Computed values

Formula, Symmetry, System, Theory, Remark, Result, observed
RbBrF6, R-3m, +1.5% biaxial strain in the (10-10) plane, r2SCAN meta-GGA, without LO-TO splitting, highest phonon wavenumber at q = 0 (without LO–TO splitting) 562 cm⁻¹, "unstrained RbBrF6 (R-3): highest zone-centre phonon = 564 cm⁻¹ (powder, Raman spectroscopy at room temperature)"
ZrCdGa2, P4/mmm, -, vdW-DF2, without LO-TO splitting, highest phonon wavenumber at q = 0 (without LO–TO splitting) 169 cm⁻¹, -
HfMo2O8, P-3m1, -1.2% biaxial strain in the (0001) plane, HSE06+D3, -, V/N 16.3 Å³ per atom, -
tetragonal CuAuAg2, "P4/mmm, #123", -, DFT-LDA, -, V/N 15.0 Å³ per atom, -